cubic perovskite BaZrS3 by PET-MAD-S 1.6 (machine-learned potential) -> volume 25.4 Å³/atom
TiIr2Ga (No. 123) by HSE06 hybrid DFT (remark: doubtful: it includes the strain energy of another functional's geometry) -> formation energy -0.88 eV/atom
Cr2Fe (No. 63) by MACE-MPA-0 (machine-learned potential) -> bulk modulus 162 GPa
AgInSiS4 (No. 82) by HSE06 hybrid DFT -> calculated band gap 2.84 eV
wurtzite ZnO (P63mc), -3% biaxial strain in the (10-10) plane by HSE06 hybrid DFT -> volume 11.6 Å³/atom [expt.: unstrained ZnO (P63mc): volume = 11.90 Å³/atom (298 K, diffraction)]
MgAgAs (No. 129), on the lattice of MgAgSb by DFT-LDA -> density of states within about 0.2 eV of the Fermi level 0.131 states/eV per atom
Cd2HgTe3 (No. 44) by r2SCAN meta-GGA -> density 6.331 g/cm³, mean distance to the nearest neighbour 2.840 Å, lattice constant a 4.646 Å, lattice constant b 13.92 Å, lattice constant c 6.556 Å, mean distance from the Hg site to its 4 nearest neighbours 2.848 Å
SrAgZnGa (R3m) by DFT (PBEsol) -> density of states within about 0.2 eV of the Fermi level 0.499 states/eV per atom, mean Fermi velocity 5.679 10⁵ m/s, shear modulus (Hill average) 21.82 GPa, Young's modulus (Hill average) 56.69 GPa, elastic constant C11 103.0 GPa, elastic constant C12 37.17 GPa